* MgCd4O5 in I4/m: DFT-r2SCAN V/N 12 Å³ per atom
* HgCdO2 in R-3m: DFT-r2SCAN V/N 16 Å³ per atom; vs measured: HgCdO2 (C2/m): volume = 15.04 Å³/atom (diffraction)
* LiFeGe2O6 in C2/c: r2SCAN+U V/N 11 Å³ per atom; vs measured: LiFeGe2O6 (P21/c): volume = 11.13 Å³/atom (diffraction)
* tetragonal Ba2YCu3O6: DFT-r2SCAN V/N 15 Å³ per atom; vs measured: volume = 14.75 Å³/atom (diffraction)
* Ti2SbP in P63/mmc: DFT-r2SCAN V/N 18 Å³ per atom
* ZnNi2F6 in P42/mnm: r2SCAN+U V/N 11 Å³ per atom
* BiCoO(PO4) in P21/c: r2SCAN+U V/N 13 Å³ per atom; vs measured: volume = 12.71 Å³/atom (293 K, diffraction)
* MgNb2S4 in Pnnm: DFT-r2SCAN V/N 18 Å³ per atom
* stibioclaudetite (SbAsO3) in P21/c: r2SCAN+rVV10 V/N 16 Å³ per atom; vs measured: volume = 16.22 Å³/atom (diffraction)
* inverse spinel magnesium orthotitanate in Imma: DFT-r2SCAN V/N 11 Å³ per atom
* K4UO2(PO4)2 in P42/nmc: DFT-r2SCAN V/N 17 Å³ per atom; vs measured: volume = 17.03 Å³/atom (diffraction)
* Sr2CaAsN in Imma: r2SCAN+rVV10 V/N 24 Å³ per atom
* lithium metasilicate in Cmc21: DFT-r2SCAN V/N 10 Å³ per atom; vs measured: volume = 9.83 Å³/atom (298 K, diffraction)
* WMo2Te6 in P3m1: r2SCAN+rVV10 V/N 27 Å³ per atom
* Ag2HgSiSe4 in I-42m: r2SCAN+rVV10 V/N 25 Å³ per atom
* AuIn3O6 in P-1: DFT-r2SCAN V/N 12 Å³ per atom
* SbS2 in C2/m: r2SCAN+rVV10 V/N 24 Å³ per atom
* MgCuSn in F-43m: DFT-r2SCAN V/N 20 Å³ per atom; vs measured: volume = 20.09 Å³/atom (diffraction)
* AlGeTe in R-3m: r2SCAN+rVV10 V/N 28 Å³ per atom
* Ti2AlN MAX phase: DFT-r2SCAN V/N 13 Å³ per atom
* Ca2Bi2O5 in P21/c: DFT-r2SCAN V/N 16 Å³ per atom
* ZnHfO3 in R-3c: DFT-r2SCAN V/N 12 Å³ per atom
* CuZnCr4S8 in F-43m: DFT-r2SCAN V/N 17 Å³ per atom
* xenotime-type lutetium arsenate: DFT-r2SCAN V/N 13 Å³ per atom; vs measured: volume = 12.53 Å³/atom (diffraction)
* iridium ditelluride in P-3m1: r2SCAN+rVV10 V/N 24 Å³ per atom; vs measured: IrTe2 (C2): volume = 23.77 Å³/atom (100 K, diffraction)
* alpha-cristobalite silica in P41212: DFT-r2SCAN V/N 14 Å³ per atom; vs measured: volume = 14.27 Å³/atom (296 K, diffraction)
* Ag6MgF8 in R-3: DFT-r2SCAN V/N 14 Å³ per atom
* KNdTe4 in P4/nbm: r2SCAN+rVV10 V/N 35 Å³ per atom; vs measured: volume = 34.78 Å³/atom (diffraction)
* CoGa3 in P42/mnm: DFT-r2SCAN V/N 15 Å³ per atom; vs measured: volume = 15.33 Å³/atom (diffraction)
* AlCrF6 in R-3: r2SCAN+U V/N 11 Å³ per atom
* KNaLaNbO5 in P4/nmm: DFT-r2SCAN V/N 15 Å³ per atom; vs measured: volume = 15.55 Å³/atom (diffraction)
* cubic silicon diarsenide: DFT-r2SCAN V/N 18 Å³ per atom; vs measured: volume = 18.21 Å³/atom (diffraction)